{"formula": "WSi2C3", "sg": "P3m1, #156", "xc": "GGA-PBEsol", "theoretical energy gap [eV]": 0.0}
{"formula": "BeHgMgTe3", "sg": "Imm2", "xc": "HSE", "theoretical energy gap [eV]": 1.8}
{"formula": "ZrNI", "sg": "P4/nmm, #129", "xc": "B3PW91", "theoretical energy gap [eV]": 3.1}
{"formula": "CrB-type CaSi", "sg": "Cmcm, #63", "case": "-3% uniaxial deformation along [100]", "xc": "GGA-PBEsol", "theoretical energy gap [eV]": 0.0}
{"formula": "InY3O", "sg": "Pm-3m, #221", "xc": "HSE", "theoretical energy gap [eV]": 0.0}
{"formula": "ZrHfS3Se", "sg": "Cm, #8", "xc": "B3PW91", "theoretical energy gap [eV]": 1.9}
{"formula": "rock-salt SnSe", "sg": "Fm-3m", "case": "-3% uniaxial strain along [111]", "xc": "optPBE-vdW", "theoretical energy gap [eV]": 0.0, "expt.": "unstrained SnSe (Pnma): band gap = 0.9 eV (approximate)"}
{"formula": "Ga2FeSi", "sg": "P63/mmc, #194", "case": "-2.4% isotropic strain within the (0001) plane", "xc": "WC", "theoretical energy gap [eV]": 0.0}
{"formula": "Al3Cu2PdZr3", "sg": "P-62m, #189", "xc": "HSE", "theoretical energy gap [eV]": 0.0}
{"formula": "Mn2LiIO6", "sg": "R3, #146", "xc": "HSE", "theoretical energy gap [eV]": 2.4}
{"formula": "Sc2CuLiTe4", "sg": "I-42m, #121", "xc": "HSE", "theoretical energy gap [eV]": 2.3}
{"formula": "SnZnAu2Te4", "sg": "I-42m, #121", "xc": "r²SCAN", "theoretical energy gap [eV]": 0.0}
{"formula": "MgGeAsP", "sg": "I212121, #24", "xc": "LDA", "theoretical energy gap [eV]": 1.2}
{"formula": "AlB2N3", "sg": "P3m1, #156", "case": "+0.5% uniaxial deformation along [11-20]", "xc": "AM05", "theoretical energy gap [eV]": 3.0}
{"formula": "Mg3ZnS3Se", "sg": "R3m, #160", "case": "+1.5% isotropic strain within the (11-20) plane", "xc": "HSE", "theoretical energy gap [eV]": 3.1}
{"formula": "CsIO3", "sg": "R3m, #160", "case": "at the lattice parameters of RbIO3", "xc": "HSE", "theoretical energy gap [eV]": 4.1, "expt.": "unstrained CsIO3 (R3m): band gap = 4.2 eV (powder)"}
{"formula": "LuCo2", "sg": "I41/amd", "xc": "HSE", "theoretical energy gap [eV]": 0.0, "expt.": "LuCo2 (Fd-3m): band gap = 0 eV (a metal, no gap)"}
{"formula": "In2KCsO2", "sg": "Cm, #8", "case": "under +3.6% shear between [001] and [010]", "xc": "TASK", "theoretical energy gap [eV]": 2.1}
{"formula": "Cs3RbS2", "sg": "P-4m2", "xc": "HSE", "theoretical energy gap [eV]": 2.8}
{"formula": "ordered Ge0.75Si0.25", "sg": "R3m, #160", "case": "+2% equibiaxial strain in (0001), other strain components zero", "xc": "HSE12", "theoretical energy gap [eV]": 0.9}
{"formula": "Ta2Nb", "sg": "Fd-3m, #227", "xc": "rMS-RPBEl", "theoretical energy gap [eV]": 0.0}
{"formula": "HgCd3S2Se2", "sg": "Pmm2", "case": "on the lattice of HgMg3S2Se2", "xc": "HSE", "theoretical energy gap [eV]": 1.4}
{"formula": "Cu5InF8", "sg": "I-4", "xc": "mTASK", "theoretical energy gap [eV]": 0.4}
{"formula": "wurtzite CdTe", "sg": "P63mc", "case": "+0.75% biaxial strain in the (11-20) plane", "xc": "HSE", "theoretical energy gap [eV]": 1.5, "expt.": "CdTe (P63mc): band gap = 1.47 eV (film, UV-Vis absorption)"}
{"formula": "Sn3Si6C", "sg": "Imm2", "case": "+3% biaxial strain in the (001) plane, other dimensions held", "xc": "HSE", "theoretical energy gap [eV]": 0.0}
{"formula": "Sr2Se3", "sg": "I41md, #109", "case": "at the lattice parameters of Ba2Se3", "xc": "HISS+SOC", "theoretical energy gap [eV]": 1.9}
{"formula": "NbOI3", "sg": "C2/m, #12", "xc": "r²SCAN+D3(BJ)", "theoretical energy gap [eV]": 0.8}
{"formula": "MoSi2", "sg": "P6222, #180", "case": "at the lattice parameters of CrSi2", "xc": "HSE", "theoretical energy gap [eV]": 0.5}
{"formula": "AlCu6Zr", "sg": "P4/mmm, #123", "case": "at the lattice parameters of ZrNi6Al", "xc": "GGA-PBEsol", "theoretical energy gap [eV]": 0.0}
{"formula": "Mo4Pt3Rh", "sg": "Cmm2", "xc": "GGA-PBEsol", "theoretical energy gap [eV]": 0.0}
{"formula": "CsCdP", "sg": "P4/nmm", "xc": "mBJ", "theoretical energy gap [eV]": 1.2}
{"formula": "rhombohedral AlLaO3", "case": "-1.5% isotropic strain within the (0001) plane", "xc": "vdW-DF-cx", "theoretical energy gap [eV]": 3.8, "expt.": "unstrained AlLaO3 (perovskite, R-3c): band gap = 5.6 eV"}